Computed values

Formula & Symmetry & measured & Functional & Remark & Result \\
\hline
tetragonal CuGa2AsS2 & I-4m2, tetragonal & - & HSE06 hybrid DFT & - & phonon thermal conductivity along a at 300 K from the BTE with HSE06 force constants 10.89 W/m·K; lattice thermal conductivity κb at 300 K from HSE06 BTE calculations 10.89 W/m·K; c-axis κl at T = 300 K obtained by solving the BTE at the HSE06 level 7.15 W/m·K; phonon MFP at 50% of cumulative κL at 300 K from the HSE06 Boltzmann transport equation 178.3 nm; mean lattice contribution to the thermal conductivity at 300 K with all elements monoisotopic (Boltzmann equation, HSE06) 9.70 W/m·K; 4-phonon scattering normalised by total scattering for heat-transporting modes at 300 K (phonon Boltzmann equation, HSE06 hybrid DFT) 13.4 % \\
trigonal FeAlTeO6 & P-31c, trigonal & - & HSE06 hybrid DFT & without scattering by spins & phonon thermal conductivity along a at 300 K from the BTE with HSE06 force constants 11.78 W/m·K; lattice thermal conductivity κb at 300 K from HSE06 BTE calculations 11.78 W/m·K; c-axis κl at T = 300 K obtained by solving the BTE at the HSE06 level 9.48 W/m·K; mean lattice contribution to the thermal conductivity at 300 K with all elements monoisotopic (Boltzmann equation, HSE06) 11.14 W/m·K; lattice contribution to the thermal conductivity at 300 K, maximum over all directions (Boltzmann transport, HSE06) 11.78 W/m·K \\
orthorhombic La4PtTe3 & Cmmm, orthorhombic & - & HSE06 hybrid DFT & without scattering by electrons; metallic, and in good metals electrons carry most of the heat; the lattice part leaves out scattering by electrons, so may be too high & phonon thermal conductivity along a at 300 K from the BTE with HSE06 force constants 3.46 W/m·K; lattice thermal conductivity κb at 300 K from HSE06 BTE calculations 2.99 W/m·K; c-axis κl at T = 300 K obtained by solving the BTE at the HSE06 level 4.37 W/m·K; mean lattice contribution to the thermal conductivity at 300 K with all elements monoisotopic (Boltzmann equation, HSE06) 3.65 W/m·K; lattice contribution to the thermal conductivity at 300 K, maximum over all directions (Boltzmann transport, HSE06) 4.37 W/m·K \\
MgCdSi2As4 & I-4 & - & HSE06 hybrid DFT & - & phonon thermal conductivity along a at 300 K from the BTE with HSE06 force constants 10.95 W/m·K; lattice thermal conductivity κb at 300 K from HSE06 BTE calculations 10.95 W/m·K; c-axis κl at T = 300 K obtained by solving the BTE at the HSE06 level 9.70 W/m·K; phonon MFP at 50% of cumulative κL at 300 K from the HSE06 Boltzmann transport equation 277.2 nm; mean lattice contribution to the thermal conductivity at 300 K with all elements monoisotopic (Boltzmann equation, HSE06) 10.73 W/m·K; 4-phonon scattering normalised by total scattering for heat-transporting modes at 300 K (phonon Boltzmann equation, HSE06 hybrid DFT) 10.6 % \\
orthorhombic Ba2YInTe5 & Cmc21, orthorhombic & - & HSE06 hybrid DFT & - & phonon thermal conductivity along a at 300 K from the BTE with HSE06 force constants 1.70 W/m·K; lattice thermal conductivity κb at 300 K from HSE06 BTE calculations 0.50 W/m·K; c-axis κl at T = 300 K obtained by solving the BTE at the HSE06 level 0.70 W/m·K; phonon MFP at 50% of cumulative κL at 300 K from the HSE06 Boltzmann transport equation 16.7 nm; mean lattice contribution to the thermal conductivity at 300 K with all elements monoisotopic (Boltzmann equation, HSE06) 0.97 W/m·K; 4-phonon scattering normalised by total scattering for heat-transporting modes at 300 K (phonon Boltzmann equation, HSE06 hybrid DFT) 10.0 % \\
rhombohedral ZnAl4As4Se & R3m, rhombohedral & - & HSE06 hybrid DFT & - & phonon thermal conductivity along a at 300 K from the BTE with HSE06 force constants 27.55 W/m·K; lattice thermal conductivity κb at 300 K from HSE06 BTE calculations 27.55 W/m·K; c-axis κl at T = 300 K obtained by solving the BTE at the HSE06 level 14.91 W/m·K; phonon MFP at 50% of cumulative κL at 300 K from the HSE06 Boltzmann transport equation 111.8 nm; mean lattice contribution to the thermal conductivity at 300 K with all elements monoisotopic (Boltzmann equation, HSE06) 23.80 W/m·K; 4-phonon scattering normalised by total scattering for heat-transporting modes at 300 K (phonon Boltzmann equation, HSE06 hybrid DFT) 11.1 % \\
stishovite (SiO2) & - & thermal conductivity 80 W/(m K) (single crystal, 295 K, time-domain thermoreflectance) & HSE06 hybrid DFT & - & phonon thermal conductivity along a at 300 K from the BTE with HSE06 force constants 67.78 W/m·K; lattice thermal conductivity κb at 300 K from HSE06 BTE calculations 67.78 W/m·K; c-axis κl at T = 300 K obtained by solving the BTE at the HSE06 level 125.74 W/m·K; phonon MFP at 50% of cumulative κL at 300 K from the HSE06 Boltzmann transport equation 51.0 nm; mean lattice contribution to the thermal conductivity at 300 K with all elements monoisotopic (Boltzmann equation, HSE06) 89.03 W/m·K; 4-phonon scattering normalised by total scattering for heat-transporting modes at 300 K (phonon Boltzmann equation, HSE06 hybrid DFT) 2.1 % \\
cubic InAl3As4 & P-43m, cubic & - & HSE06 hybrid DFT & - & phonon thermal conductivity along a at 300 K from the BTE with HSE06 force constants 31.37 W/m·K; lattice thermal conductivity κb at 300 K from HSE06 BTE calculations 31.37 W/m·K; c-axis κl at T = 300 K obtained by solving the BTE at the HSE06 level 31.37 W/m·K; phonon MFP at 50% of cumulative κL at 300 K from the HSE06 Boltzmann transport equation 291.6 nm; mean lattice contribution to the thermal conductivity at 300 K with all elements monoisotopic (Boltzmann equation, HSE06) 31.46 W/m·K; 4-phonon scattering normalised by total scattering for heat-transporting modes at 300 K (phonon Boltzmann equation, HSE06 hybrid DFT) 12.2 % \\
chalcopyrite LiInSe2 & I-42d & LiInSe2 (Pna21): thermal conductivity 4.9 W/(m K) (295 K) & HSE06 hybrid DFT & - & phonon thermal conductivity along a at 300 K from the BTE with HSE06 force constants 6.52 W/m·K; lattice thermal conductivity κb at 300 K from HSE06 BTE calculations 6.52 W/m·K; c-axis κl at T = 300 K obtained by solving the BTE at the HSE06 level 9.15 W/m·K; phonon MFP at 50% of cumulative κL at 300 K from the HSE06 Boltzmann transport equation 107.3 nm; mean lattice contribution to the thermal conductivity at 300 K with all elements monoisotopic (Boltzmann equation, HSE06) 7.58 W/m·K; 4-phonon scattering normalised by total scattering for heat-transporting modes at 300 K (phonon Boltzmann equation, HSE06 hybrid DFT) 17.4 % \\
orthorhombic CsZnScS3 & Cmcm, orthorhombic & - & HSE06 hybrid DFT & - & phonon thermal conductivity along a at 300 K from the BTE with HSE06 force constants 3.57 W/m·K; lattice thermal conductivity κb at 300 K from HSE06 BTE calculations 0.82 W/m·K; c-axis κl at T = 300 K obtained by solving the BTE at the HSE06 level 2.25 W/m·K; phonon MFP at 50% of cumulative κL at 300 K from the HSE06 Boltzmann transport equation 8.5 nm; mean lattice contribution to the thermal conductivity at 300 K with all elements monoisotopic (Boltzmann equation, HSE06) 2.24 W/m·K; 4-phonon scattering normalised by total scattering for heat-transporting modes at 300 K (phonon Boltzmann equation, HSE06 hybrid DFT) 14.4 % \\
tetragonal NaGdCu2F8 & I422, tetragonal & - & HSE06 hybrid DFT & without scattering by spins & phonon thermal conductivity along a at 300 K from the BTE with HSE06 force constants 1.63 W/m·K; lattice thermal conductivity κb at 300 K from HSE06 BTE calculations 1.63 W/m·K; c-axis κl at T = 300 K obtained by solving the BTE at the HSE06 level 2.13 W/m·K; mean lattice contribution to the thermal conductivity at 300 K with all elements monoisotopic (Boltzmann equation, HSE06) 1.80 W/m·K; lattice contribution to the thermal conductivity at 300 K, maximum over all directions (Boltzmann transport, HSE06) 2.13 W/m·K \\
monoclinic Na2ZrTe3 & C2/m, monoclinic & - & HSE06 hybrid DFT & - & phonon thermal conductivity along a at 300 K from the BTE with HSE06 force constants 0.86 W/m·K; lattice thermal conductivity κb at 300 K from HSE06 BTE calculations 0.72 W/m·K; c-axis κl at T = 300 K obtained by solving the BTE at the HSE06 level 0.56 W/m·K; phonon MFP at 50% of cumulative κL at 300 K from the HSE06 Boltzmann transport equation 9.1 nm; mean lattice contribution to the thermal conductivity at 300 K with all elements monoisotopic (Boltzmann equation, HSE06) 0.70 W/m·K; 4-phonon scattering normalised by total scattering for heat-transporting modes at 300 K (phonon Boltzmann equation, HSE06 hybrid DFT) 14.5 % \\
fergusonite LuNbO4 & C2/c, monoclinic & - & HSE06 hybrid DFT & - & phonon thermal conductivity along a at 300 K from the BTE with HSE06 force constants 4.94 W/m·K; lattice thermal conductivity κb at 300 K from HSE06 BTE calculations 3.65 W/m·K; c-axis κl at T = 300 K obtained by solving the BTE at the HSE06 level 4.94 W/m·K; phonon MFP at 50% of cumulative κL at 300 K from the HSE06 Boltzmann transport equation 17.9 nm; mean lattice contribution to the thermal conductivity at 300 K with all elements monoisotopic (Boltzmann equation, HSE06) 4.53 W/m·K; 4-phonon scattering normalised by total scattering for heat-transporting modes at 300 K (phonon Boltzmann equation, HSE06 hybrid DFT) 7.7 % \\
orthorhombic Cd2ZnTe2Se & Cmc21, orthorhombic & - & HSE06 hybrid DFT & - & phonon thermal conductivity along a at 300 K from the BTE with HSE06 force constants 3.97 W/m·K; lattice thermal conductivity κb at 300 K from HSE06 BTE calculations 4.16 W/m·K; c-axis κl at T = 300 K obtained by solving the BTE at the HSE06 level 4.51 W/m·K; phonon MFP at 50% of cumulative κL at 300 K from the HSE06 Boltzmann transport equation 147.4 nm; mean lattice contribution to the thermal conductivity at 300 K with all elements monoisotopic (Boltzmann equation, HSE06) 4.27 W/m·K; 4-phonon scattering normalised by total scattering for heat-transporting modes at 300 K (phonon Boltzmann equation, HSE06 hybrid DFT) 16.1 % \\
monoclinic BiSb3O9 & P21/m, monoclinic & - & HSE06 hybrid DFT & - & phonon thermal conductivity along a at 300 K from the BTE with HSE06 force constants 4.96 W/m·K; lattice thermal conductivity κb at 300 K from HSE06 BTE calculations 7.17 W/m·K; c-axis κl at T = 300 K obtained by solving the BTE at the HSE06 level 4.96 W/m·K; phonon MFP at 50% of cumulative κL at 300 K from the HSE06 Boltzmann transport equation 33.0 nm; mean lattice contribution to the thermal conductivity at 300 K with all elements monoisotopic (Boltzmann equation, HSE06) 5.71 W/m·K; 4-phonon scattering normalised by total scattering for heat-transporting modes at 300 K (phonon Boltzmann equation, HSE06 hybrid DFT) 6.4 % \\
tetragonal GdVO4 & I41/amd, tetragonal & thermal conductivity 8.5 W/(m K) (in the basal plane, 295 K, quasi-one-dimensional flash method), thermal conductivity 9.5 W/(m K) (single crystal, along c, undoped, approximate literature average) & HSE06 hybrid DFT & without scattering by spins & phonon thermal conductivity along a at 300 K from the BTE with HSE06 force constants 7.07 W/m·K; lattice thermal conductivity κb at 300 K from HSE06 BTE calculations 7.07 W/m·K; c-axis κl at T = 300 K obtained by solving the BTE at the HSE06 level 8.92 W/m·K; mean lattice contribution to the thermal conductivity at 300 K with all elements monoisotopic (Boltzmann equation, HSE06) 7.72 W/m·K; lattice contribution to the thermal conductivity at 300 K, maximum over all directions (Boltzmann transport, HSE06) 8.92 W/m·K \\